At the HISS level, ordered In0.2Ga0.8As0.4Sb0.6 [R3m] shows an average volume per atom of 27.0 Å^3/atom.

According to HISS, Pd2Si [Immm] has an average volume per atom of 13.8 Å^3/atom. In experiments on Pd2Si (P-62m), the volume is 13.94 Å³/atom (diffraction).

According to vdW-DF-cx, ordered Cd0.2Zn0.8Se [R3m] has an average volume per atom of 23.8 Å^3/atom.

At the r2SCAN level, the magnesium cadmium zinc sulfide Mg2CdZn3S6 [P3m1] shows an average volume per atom of 17.4 Å^3/atom.

At the PET-MAD-S 1.6 (machine-learned potential) level, intermetallic La4ZnIn [P4/mmm] shows an average volume per atom of 31.2 Å^3/atom.

At the HISS level, the yttrium aluminum nitride Y3AlN4 [R3m] shows an average volume per atom of 16.1 Å^3/atom.

At the r2SCAN level, Be2HgSSe2 [Cmc21] shows an average volume per atom of 19.5 Å^3/atom.

At the r2SCAN level, Sr4NiPtCu2P4 [Imm2] shows an average volume per atom of 20.8 Å^3/atom.

According to PET-MAD-S 1.6+D3(BJ) (machine-learned potential), wurtsalt ZnZrN2 [P3m1] has an average volume per atom of 12.1 Å^3/atom.

At the PBEsol level, TaNi2Si2 [I4/mmm] shows an average volume per atom of 12.6 Å^3/atom.

At the OFR2 level, 1T-palladium diselenide [P-3m1] (uniaxial strain ε = -1% along [0001]) shows an average volume per atom of 19.5 Å^3/atom. As measured, unstrained PdSe2 (Pbca) has a volume of 21.20 Å³/atom (diffraction).

At the r2SCAN level, L10 ZnPt [P4/mmm] shows an average volume per atom of 14.2 Å^3/atom. As measured, it has a volume of 14.40 Å³/atom (diffraction).